DFT results

* BiNi3Y3Sb2 (space group Imm2): r2SCAN E_form -0.91 eV atom⁻¹
* In5NaSe5S3 (space group R3m): a learned potential, Reuss's bound at 300 K, on a structure that the potential relaxed and DFT didn't bulk modulus in the Reuss approximation at 300 K computed with a machine-learned force field 58 GPa
* skutterudite Ru4PrP12: PBE (remark: 4f moments left out) magnetic moment per atom 0.00 μB per atom
* β-sodium disulfide: r2SCAN+rVV10 E_form -1.01 eV atom⁻¹ [experiment: formation enthalpy -398 kJ/mol (powder, 298.15 K, experimental value quoted from the National Bureau of Standards tables)]
* RbGdRu4P4 (space group P4/mmm): r2SCAN magnetic moment per atom 0.00 μB per atom
* iron(III) oxide (space group Imma): r2SCAN+U E_form -1.67 eV atom⁻¹ [experiment: Fe2O3 (trigonal, R-3c): formation enthalpy -822.2 kJ/mol (293 K)]
* CrCsF6 (space group R3m): r2SCAN+U (remark: the magnetic order is undecided) magnetic moment per atom 0.12 μB per atom
* NaFe3N (space group P4mm): r2SCAN crystallographic density Dx 5.59 g/cc, decomposition energy (negative if stable) 409 meV/atom, cohesive energy of the solid 3.69 eV atom⁻¹, DOS at the Fermi level 0.49 per eV per atom
* CdRh2La2 (space group P4/mbm): r2SCAN E_form -0.67 eV atom⁻¹
* Cu2NaP (space group Cmcm): PBEsol mean atomic volume 15.7 A^3/atom
* L12 NbCo3 (space group Pm-3m): r2SCAN crystallographic density Dx 9.43 g/cc, decomposition energy (negative if stable) 61 meV/atom, cohesive energy of the solid 5.16 eV atom⁻¹, DOS at the Fermi level 0.67 per eV per atom
* VCl2F2 (space group P2/c): r2SCAN+rVV10 E_form -2.27 eV atom⁻¹
* U5Sb3Te (space group P63/mcm): PBE mean atomic volume 26.0 A^3/atom
* elpasolite BiNaCs2F6 (space group Fm-3m): PBE mean atomic volume 20.5 A^3/atom [experiment: volume 19.40 Å³/atom (diffraction)]
* B2 MnZn (space group Pm-3m): PBE mean atomic volume 13.8 A^3/atom [experiment: volume 14.47 Å³/atom (diffraction)]
* Tm3NbO7 (space group Cm): PBE (remark: 4f moments left out) magnetic moment per atom 0.00 μB per atom
* Tl3CsTe4 (space group I422): r2SCAN+rVV10 crystallographic density Dx 7.22 g/cc, decomposition energy (negative if stable) 35 meV/atom, cohesive energy of the solid 2.70 eV atom⁻¹
* Cs2PdI4 (space group P4/mmm): HSE06 computed band-gap energy 1.87 eV
* Cs2Ni3S4 (space group Fmmm): HSE06 computed direct gap Eg^dir 2.80 eV
* GaClF2 (space group C2/m): r2SCAN+rVV10 E_form -2.36 eV atom⁻¹
* MnAgF5 (space group C2/c): r2SCAN E_form -2.26 eV atom⁻¹
* Na2ZnSiSe4 (space group I-4): HSE06 computed band-gap energy 3.26 eV
* WVCa2O6 (space group P21/c): r2SCAN+rVV10 crystallographic density Dx 5.97 g/cc, decomposition energy (negative if stable) -21 meV/atom, cohesive energy of the solid 6.44 eV atom⁻¹
* SnSr3Se4 (space group Cmc21): HSE06 computed direct gap Eg^dir 1.24 eV